[LDA] monoclinic NaLi2F3 (space group P2/m), under biaxial strain of +1% in the (010) plane: theoretical band gap = 7.22 eV
[PET-MAD-S 1.6 (machine-learned potential)] germanium: volume = 23.0 Å³ per atom; vs measured: volume = 22.63 Å³/atom (298 K, diffraction)